Calculated properties

In<sub>5</sub>GaP<sub>4</sub>Sb<sub>2</sub> (space group C222, No. 21), +1% uniaxial strain along [010] by SG4 => minimum optical phonon frequency ω<sub>min</sub> at the Γ point (imaginary modes negative) 39.48 cm⁻¹
SrIn<sub>2</sub>H<sub>2</sub> (space group P-3m1, No. 164) by LDA => minimum optical phonon frequency ω<sub>min</sub> at the Γ point (imaginary modes negative) 89.14 cm⁻¹
ordered PtS<sub>0.5</sub>Se<sub>0.5</sub>Te (space group Cm, No. 8) by rVV10 => theoretical band gap 0.0 eV
TaRuPt<sub>4</sub> (space group F-43m, No. 216) by MACE-MPA-0 (machine-learned potential) => cell volume per atom 16 Å^3/atom
Zr2Ru3Si (space group R-3m) by PBEsol (remark: without LO-TO splitting) => highest phonon wavenumber at q = 0 (without LO–TO splitting) 439 cm⁻¹
AuIn (space group Pnma, No. 62) by LDA => density of states within about 0.2 eV of the Fermi energy 0.300 states/eV per atom
CaTlInBr4 (space group Cm) by r²SCAN+rVV10 => cell volume per atom 33 Å^3/atom
NiAs-type NbS (space group P63/mmc), +1% uniaxial strain along [1-100] by r²SCAN => cell volume per atom 16 Å^3/atom; vs experiment: unstrained NbS (P63/mmc): volume 15.42 Å³/atom (diffraction)
Al<sub>3</sub>N<sub>2</sub>As (space group P3m1, No. 156), on the lattice of Al3N2P by PBEsol => density of states within about 0.4 eV of the Fermi energy 0.166 states/eV per atom
TaRh<sub>2</sub>Al<sub>3</sub> (space group P4/mmm, No. 123) by PBEsol => density of states within about 0.2 eV of the Fermi energy 0.355 states/eV per atom, VRH shear modulus G 98.09 GPa, isotropic Young's modulus in the Voigt–Reuss–Hill (VRH) scheme 251.2 GPa, C11 331.9 GPa, C12 118.2 GPa, C13 142.7 GPa
TlCdRhCl6 (space group P312), +1% biaxial strain in the (10-10) plane by HISS+SOC => cell volume per atom 29 Å^3/atom
MgPt<sub>2</sub>In (space group P4/mmm, No. 123) by r²SCAN => density of states within about 0.2 eV of the Fermi energy 0.233 states/eV per atom, mean Fermi velocity ⟨v<sub>F</sub>⟩ 10.75 10⁵ m/s, direction-averaged Drude plasma frequency 7.197 eV, in-plane Drude plasma frequency 6.018 eV, c-axis unscreened plasma energy 9.107 eV, ρ<sub>0λ</sub> averaged over transport directions 12.03 10⁻¹⁶ Ω m²
Pt<sub>2</sub>Si (space group I4/mmm, No. 139), +3.6% shear strain between [110] and [001] by HISS => theoretical band gap 0.0 eV
CaTiGa (space group P4/nmm), on the lattice of CaScGa by PBEsol => ρ<sub>0λ</sub> along c 61.06 10⁻¹⁶ Ω m²
LiK<sub>2</sub>BiCl<sub>6</sub> (space group R3, No. 146) by r²SCAN => cell volume per atom 28 Å^3/atom
BeCdO<sub>2</sub> (space group Pmn2<sub>1</sub>, No. 31) by PET-MAD-S 1.6 (machine-learned potential) => cell volume per atom 10 Å^3/atom
LaCo<sub>2</sub>SiGe (space group I4mm, No. 107) by SevenNet-l3i5 (machine-learned potential) => maximum zone-centre vibrational frequency of the computational cell 332.6 cm⁻¹, ΔH<sub>mix</sub> relative to LaCo<sub>2</sub>Ge<sub>2</sub> (I4/mmm) and LaCo<sub>2</sub>Si<sub>2</sub> (I4/mmm) 4.396 meV/atom
AlB<sub>2</sub> (space group P6/mmm, No. 191) by r²SCAN => density of states within about 0.2 eV of the Fermi energy 0.115 states/eV per atom
In<sub>2</sub>GaAsPSb (space group P1, No. 1) by PET-OMAD-S (machine-learned potential) => cell volume per atom 27 Å^3/atom
TaPt<sub>5</sub> (space group C2/m, No. 12), -1.5% biaxial strain in the (001) plane by r²SCAN => minimum optical phonon frequency ω<sub>min</sub> at the Γ point (imaginary modes negative) 102.0 cm⁻¹
MoFe<sub>3</sub>Si<sub>2</sub> (space group P4/mmm, No. 123) by MS-B86bl => density of states within about 0.2 eV of the Fermi energy 0.418 states/eV per atom
SiC (space group Imm2, No. 44), +1.6% biaxial strain in the (100) plane, other dimensions held by AM05 => theoretical band gap 0.5 eV; vs experiment: unstrained SiC (6H, P63mc): band gap 3.0 eV (300 K, indirect)
Rb<sub>2</sub>AuI (space group R-3m, No. 166) by TPSS => cell volume per atom 50 Å^3/atom
MnSnF6 (space group R-3) by BLYP (remark: not the ground state) => largest atomic spin magnetic moment 4.543 μB